With DFT-PBEsol, we obtain for Hf<sub>4</sub>C<sub>3</sub>N in Cmmm (-1.5% axial strain in the [100] direction) a volume per atom of 12 A^3/atom. As measured, Bi2O3 (P-421c) at ambient pressure has a volume of 16.91 Å³/atom (diffraction). With DFT-PBE, we obtain for Bi<sub>2</sub>O<sub>3</sub> in P-3m1 (pressure: 3 GPa) a volume per atom of 15 A^3/atom. Calculations on Ag<sub>2</sub>Ni<sub>3</sub>Sn<sub>2</sub> in Cm ((010) plane strained biaxially by -4.5%) with MACE-MPA-0 (machine-learned potential) yield a volume per atom of 17 A^3/atom. With PET-OMat-S (machine-learned potential), we obtain for Ga<sub>2</sub>Al<sub>2</sub>P<sub>3</sub>As in Amm2 a volume per atom of 22 A^3/atom. When Cu (Fm-3m) is measured, the volume is 11.81 Å³/atom (diffraction). With DFT (r2SCAN), we obtain for 4H-Cu in P6<sub>3</sub>/mmc a volume per atom of 11 A^3/atom. Calculations on In<sub>3</sub>Ga<sub>2</sub>AlN<sub>6</sub> in Cm with PET-OMAD-S (machine-learned potential) yield a volume per atom of 13 A^3/atom. With rev-vdW-DF2, we obtain for GaB<sub>3</sub>N<sub>4</sub> in Imm2 (pressure: 3 GPa) a volume per atom of 10 A^3/atom. As measured, In2O3 (Ia-3) has a volume of 12.94 Å³/atom (diffraction). Calculations on c-In<sub>2</sub>O<sub>3</sub> with DFT-PBE yield a volume per atom of 14 A^3/atom. When TiCu (P4/nmm) at ambient pressure is measured, the volume is 14.22 Å³/atom (diffraction). With DFT (LDA), we obtain for γ-TiCu (pressure: 6 GPa) a volume per atom of 13 A^3/atom. With MACE-MPA-0 (machine-learned potential), we obtain for Ga<sub>2</sub>NP in P3m1 a volume per atom of 16 A^3/atom. Calculations on MnCoNi<sub>6</sub> in C2/m ((001) plane strained biaxially by -0.5%) with DFT-PBE yield a volume per atom of 11 A^3/atom. Measurements on unstrained TiO2 (P42/mnm) find a volume of 10.39 Å³/atom (diffraction). With GFN1-xTB (tight binding), we obtain for TiO<sub>2</sub>-II (+2% axial strain in the [010] direction) a volume per atom of 9 A^3/atom.